- MgNi₅ [P6̄2m, No. 189]: DFT (PBEsol) unit-cell edge length a 4.407 angstrom, lattice parameter c 4.043 angstrom, ρ_calc 7.760 g/cm3, mean NN distance 2.452 angstrom
- rock-salt TlCl [Fm-3m], -2% biaxial strain in the (110) plane: AM05 energy difference ΔE with respect to the unstrained lattice 2.502 meV per atom, average of the two in-plane principal stresses (tension taken as positive) -0.632 GPa
- MgHgTe₂ [Pmn2₁, No. 31]: r2SCAN meta-GGA formation enthalpy -0.61 eV/atom
- Ga₆AsP₅ [C222, No. 21]: PET-MAD-S 1.6 (machine-learned potential) Hill-averaged shear modulus GH 47.77 GPa, E_Hill 118.2 GPa, Hill-averaged Poisson ratio 0.237, Vickers hardness (empirical model) 7.214 GPa, polycrystalline P-wave velocity 5.649 km/s, vt (polycrystal) 3.315 km/s
- Ba₂PtNiS₆ [Fm3̄m, No. 225]: HSE06 hybrid DFT average DOS within approximately ±0.2 eV of the Fermi level 0.664 states/eV per atom
- AlSiTaO₆ [P4₂nm, No. 102]: TM electron band mass 0.94 m_e
- Mg2La3Sn [Cmmm]: HSE06 hybrid DFT computed electronic band gap 0.00 eV
- PuZn₂ [Fd3̄m, No. 227]: HSE06 hybrid DFT average volume per atom 19.6 A^3/atom; vs experimental value: volume 19.47 Å³/atom (diffraction)